Simulation summary

Within HSE06, a Ba6 Pt1 S5(010) slab in C2/m (20.1 Å film) is found to have a calculated smallest direct gap of 2.663 eV.

L12 YPd3 in Pm-3m was studied in r2SCAN+SOC, where its electronic DOS in a window of about ±0.2 eV centered on the Fermi energy equals 0.397 states/eV per atom and its mean carrier speed at the Fermi energy equals 5.228 10⁵ m/s.

V(Ga)⁰ (site 2 of 4) in Al1 Ga4 In1 Sb6 in Pm (24-atom cell, from the pure elements) was studied in r2SCAN+D4 (remark: doubtful: it includes the strain energy of another functional's geometry), where its formation energy E_f equals 2.46 eV.

Within HSE06, a (110) film of HfAu2Zn (about 9 Å thick, with Zr for the outermost Hf) is found to have a work function φ of 4.44 eV.

Eu1 S1 Se1 in Cm was studied in SOGGA (remark: doubtful: it includes the strain energy of another functional's geometry), where its heat of formation equals -1.41 eV per atom.

Within r2SCAN, H(i)⁰ in Cl1 Cs1 F6 in R-3 (24-atom cell, from the pure elements) is found to have a formation energy E_f of -2.18 eV.

Within rev-vdW-DF2, a sheet of Sn4PtS3Se7 in Cm (1 layer) is found to have a directional harmonic mean hole mass ⟨1/mh*⟩⁻¹ of 0.514 m₀.

Within HISS+SOC, a (100)-cut slab of Al2 Au2 Sr1 (about 9 Å thick (on the ordered crystal's own axes)) is found to have a calculated band gap Eg of 0.00 eV.

Within HSE06, an Au1 Br4 Fr5(100) slab in I4/mmm (7.8 Å film) is found to have a surface energy σ of 0.16 J/m².

Within TM, a free-standing 2D crystal of indium monosulfide is found to have an EA of 4.46 eV.

Au5Ag2In3 in C2/c was studied in r2SCAN, where its heat of formation equals -0.13 eV per atom.

S substituting for C in rock-salt ZrC in Fm-3m (1 in 16) was studied in r2SCAN (remark: doubtful), where its substitution energy E_sub equals -1.44 eV.

a Sb6 Sc5 Zr1(010) slab in C2/m (6.1 Å film) was studied in HSE06, where its calculated band gap Eg equals 0.00 eV.

Within r2SCAN, Al1 C1 In1 Sc2 in P4/mmm is found to have an electronic DOS in a window of about ±0.4 eV centered on the Fermi energy of 0.225 states/eV per atom.

Within r2SCAN, a Cu4 Pd5 W1(110) slab in P4/mmm (5.9 Å film) is found to have a surface energy σ of 1.92 J/m².

Te(As) in As1 Ca1 Cu1 in P6_3/mmc (1 in 8) was studied in mBEEF (remark: doubtful: it includes the strain energy of another functional's geometry), where its substitution energy E_sub equals 0.77 eV.

Within HISS, Cd(In) in C1 In2 La6 in Fm-3m (1 in 8) (remark: doubtful: the cells may differ in a second way, such as a distortion that only some of them made, so their differences needn't come from the stated change) is found to have an electronic DOS in a window of about ±0.4 eV centered on the Fermi energy of 0.746 states/eV per atom.

Ba3CaTe4 in Cmmm was studied in HSE06 (remark: doubtful), where its electron effective mass m* equals 0.38 m₀.

Within LDA, Au1 Sb1 Sn1 in F-43m is found to have a calculated band gap Eg of 0.00 eV.

Within PET-OMAD-S (machine-learned potential), Mg6 Pd5 Sn1 in Immm (remark: doubtful: it relaxed to a cell whose proportions differ from the given one's by over 8%) is found to have an atomic volume of 16.5 Å³/atom.

C4 Mg1 N8 Zn3 in R-3m was studied in PET-OMat-S (machine-learned potential), where its shear modulus (VRH average) equals 30.29 GPa, its E_Hill equals 82.32 GPa, its elastic modulus C11 equals 126.1 GPa, its elastic modulus C12 equals 48.78 GPa, its elastic modulus C13 equals 66.97 GPa and its elastic modulus C33 equals 356.9 GPa.

Within r2SCAN, C1 N4 Nb1 Zr4 in R3m is found to have a length of lattice vector a of 3.242 Å and a c lattice constant of 39.47 Å.

Within HSEsol, a (110)-cut slab of Mo1 Pd1 Pt1 (about 11 Å thick (on the ordered crystal's own axes), with Ni for the outermost Pd) is found to have an electronic DOS in a window of about ±0.2 eV centered on the Fermi energy of 0.595 states/eV per atom.

Within LDA, Zn(Cd) in As3 Cd2 Cs1 Mg2 in Pmmm (1 in 8) is found to have a calculated largest gap near EF of 0.496 eV and a calculated energy gap between occupied and unoccupied states of 0.496 eV.

Within HSE06, VZnPt7 in Imm2 is found to have a heat of formation of -0.43 eV per atom.

KH3Cu2Se2O10 in C2/m was studied in OFR2, where its calculated largest gap near EF equals 1.286 eV and its calculated energy gap between occupied and unoccupied states equals 0.628 eV.

Within PBEsol, the (0001) surface of Ni3Ge2 in R-3m (18.3 Å film) is found to have a work function φ of 4.78 eV.

Within rMS-RPBEl, Cs1 Ga1 Hg2 Te4 in I222 is found to have a directional harmonic mean hole mass ⟨1/mh*⟩⁻¹ of 1.066 m₀.

S(Se) in Cu1 F1 Se1 Sr1 in P4/nmm (1 in 8) was studied in PBEsol, where its calculated largest gap near EF equals 1.338 eV and its calculated energy gap between occupied and unoccupied states equals 1.338 eV. As measured, Cu1 F1 Se1 Sr1 (P4/nmm) has a band gap of 2.8 eV (film, UV-vis-NIR optical transmission).

Within HSE06, Sb(Se) in Cd3 S2 Se2 Zn1 in Cmm2 (1 in 8) (remark: doubtful) is found to have a calculated largest gap near EF of 0.773 eV.

Sn substituting for Ge (7-fold site) in ZrNi2Ge3 in I4/mmm (1 in 12) was studied in r2SCAN, where its substitution energy E_sub equals 0.57 eV.

S(Se) (site 3 of 7) in Nb2 Se7 Te1 W2 in P1 (1 in 14) was studied in HSE03, where its electronic DOS in a window of about ±0.4 eV centered on the Fermi energy equals 0.392 states/eV per atom.